RPBE run on Ga (Cmce) finished: average volume per atom = 21.6 Å3/atom; vs lab value: volume = 19.59 Å³/atom (diffraction)
Stillinger-Weber (force field) run on Cd4Hg2SeTe5 (P3m1), +1.2% biaxial strain in the (0001) plane finished: average volume per atom = 33.3 Å3/atom
PET-OMat-S (machine-learned potential) run on MoTiGe (P-62m) (remark: without LO-TO splitting) finished: highest-frequency Γ mode without LO–TO splitting = 301 cm-1
mBJ run on anti-Ruddlesden–Popper Ca4As2O (remark: doubtful) finished: calculated energy band gap = 0.00 eV
r²SCAN run on Y2SiGeO7 (Cm) finished: formation energy per atom = -3.21 eV atom⁻¹
PET-OMAD-S (machine-learned potential) run on PtPN3 (Amm2) finished: formation energy per atom = 0.25 eV atom⁻¹
r²SCAN run on Bi2CuS4, 2D sheet finished: near-Fermi-level density of states (DOS, window half-width ≈ 0.2 eV) = 0.519 states/eV per atom
PET-MAD-S 1.6 (machine-learned potential) run on Mo2VSc (P2/m), biaxial ε_∥ = -1.5%, (010) plane finished: strain-induced change in total energy = 4.952 meV atom⁻¹, mean in-plane stress σ_∥ (positive = tensile) = -3.345 GPa
PBEsol run on post-perovskite IrCaO3, biaxial ε_∥ = +1.6%, (001) plane finished: average volume per atom = 11.4 Å3/atom; vs lab value: unstrained IrCaO3 (Cmcm): volume = 11.29 Å³/atom (2 K, diffraction)
HSE06@PBE run on willemite-II Si3N4 (I-43d) finished: calculated smallest direct gap = 5.739 eV; vs lab value: Si3N4 (c (cubic), Fd-3m): band gap = 4.8 eV
PBE+rVV10L run on PbCd2GeO6 (R3) (remark: doubtful: it includes the strain energy of another functional's geometry) finished: formation energy per atom = -1.20 eV atom⁻¹
PBEsol run on ordered Ge0.25Si0.75O2 (P3), -1.6% uniaxial deformation along [0001] finished: average lateral strain = 0.621 %
PET-OMAD-S (machine-learned potential) run on ZrN (P63/mmc), -0.8% biaxial strain in the (0001) plane finished: strain-induced change in total energy = 2.362 meV atom⁻¹, mean in-plane stress σ_∥ (positive = tensile) = -4.098 GPa
PBE run on B2 PtHf (Pm-3m) finished: near-Fermi-level density of states (DOS, window half-width ≈ 0.2 eV) = 0.790 states/eV per atom, ⟨v_F⟩ = 6.228 10⁵ m/s, Hill-averaged shear modulus G_H = 33.41 GPa, E_VRH = 94.56 GPa, c11 = 210.2 GPa, c12 = 173.5 GPa
PBEsol run on ordered AlAs0.25Sb0.75 (R3m) finished: calculated density = 4.107 g/cm^3, avg. NN distance r_NN = 2.589 Å, lattice parameter along the a axis = 4.280 Å, mean Al-site bond distance (CN = 4) = 2.622 Å
r²SCAN run on Ni9Pt2Fe (P4/mmm), +2% uniaxial deformation along [001] finished: near-Fermi-level density of states (DOS, window half-width ≈ 0.4 eV) = 1.019 states/eV per atom, spin polarisation near the Fermi level = -66.49 %, largest on-site spin moment = 3.357 μ_B